Calculated properties

## Sr3VMnO8 (R3m)
LDA+U results
calculated band-gap energy: 1.69 eV

## ScBN2 (P3m1)
HSE03 results
calculated band-gap energy: 3.03 eV

## zinc-blende Sn0.5Ge0.5, +1% uniaxial strain along [111]
RPBE results
calculated band-gap energy: 0.00 eV

## WAg (Cmmm)
PBE results
calculated band-gap energy: 0.00 eV

## Ca2ZrSnO6 (P4/mmm)
r2SCAN results
calculated band-gap energy: 3.24 eV

## Al2GeSiO7 (Cm)
PBE0@PBE results
calculated band-gap energy: 6.36 eV

## Ga2AlN3 (P3m1)
HSE06@PBE results
calculated band-gap energy: 3.84 eV
measured: Ga2AlN3 (alloy, P63mc): band gap = 4.09 eV (film, photoluminescence peak)

## CuAu-ordered GaAlN2 (P-4m2)
LDA results
calculated band-gap energy: 2.86 eV

## Mn2CoNiGe2 (P-6m2), -1.5% biaxial strain in the (0001) plane
r2SCAN results
calculated band-gap energy: 0.00 eV

## PbCdSeTe (R3m), at 1.5 GPa
PBEsol results
calculated band-gap energy: 0.00 eV

## NiAs-type MnSe (P63/mmc), -2% biaxial strain in the (0001) plane
PBE0 results
remark: doubtful: the step to a band edge, which was taken from another method's bands, may not hold here
calculated band-gap energy: 2.30 eV
measured: unstrained MnSe (NaCl type, Fm-3m): band gap = 2.5 eV

## Pb2SnNb3O9 (P-3m1)
PBEsol results
calculated band-gap energy: 0.00 eV